Simulation summary

Calculations on a (130)-oriented surface of ordered In0.8Ga0.2N (Pna21, No. 33) with r2SCAN+rVV10 yield a surface energy γ of 1.8 J/m^2.
Calculations on a (010)-oriented surface of AgCd2InSb4 (Pc, No. 7) with DFT (r2SCAN) yield a surface energy γ of 0.4 J/m^2.
Calculations on SnGeO3 (R-3, No. 148) (temperature: 300, carriers: holes, doping: 19) with strained cells' stresses (r2SCAN+rVV10) yield a longitudinal elastic modulus (AMSET input) of 93 GPa.
With DFT (r2SCAN), we obtain for Cs4NiPdBiP3 (Amm2, No. 38) a theoretical minimum vertical gap between the valence and conduction bands of 0.56 eV.
Calculations on GeS2 (Pmc21, No. 26) with r2SCAN+rVV10 yield a volume of 23 A^3/atom. Experiment gives GeS2 (I-42d) a volume of 22.88 Å³/atom (diffraction).
Calculations on Co2B (I4/mcm) (double counting: fixed, bands: r2scan, kelvin: 600) with r2SCAN+DMFT at 600 K with a fixed double counting yield a change in resistivity ρ on lowering the assumed scattering rate from Γ to Γ/10 of 46 %.
Calculations on CdAl2GeN4 (Pmn21, No. 31) (temperature: 300) with r2SCAN+rVV10 yield a maximum directional lattice thermal conductivity at 300 K from the Boltzmann transport equation with r2SCAN of 57.85 W/(m K), a r2SCAN-BTE orientationally averaged lattice thermal conductivity at 300 K in the isotopically pure limit of 55.06 W/(m K), a 4ph scattering rate Γ_4ph normalised by the total rate for heat-carrying modes at 300 K (BTE with r2SCAN force constants) of 3.2 %, a Λ at κ_cum/κL = 0.5 (r2SCAN phonon BTE, 300 K) of 902.5 nm, a lattice thermal conductivity along the a axis at 300 K from the Boltzmann transport equation with r2SCAN of 54.56 W/(m K) and a κL along b at 300 K (r2SCAN, phonon BTE) of 46.12 W/(m K).
With rev-vdW-DF2, we obtain for hexagonal Bi2Ge2Te5 (P-3m1) a magnetic moment of 0.0 μB per atom.
Calculations on ZnGa4P4S (R3m) with hybrid DFT (HSE06) yield a theoretical electronic band gap of 2.2 eV.
With DFT (r2SCAN), we obtain for Li4Ni3Ti2O9 (C2/m, No. 12) an E_form of -2.3 eV per atom.
Calculations on Cu6Pd3Te5 (I4/mmm, No. 139) with vdW-DF-cx yield a theoretical electronic band gap of 0.0 eV.
With r2SCAN with independent particles and HSE06's gap, at long wavelengths, we obtain for K3LiCuSiAs3 (P21/m, No. 11) a static birefringence Δn (IPA) of 0.832 and a long-wavelength refractive index (IPA) of 2.75.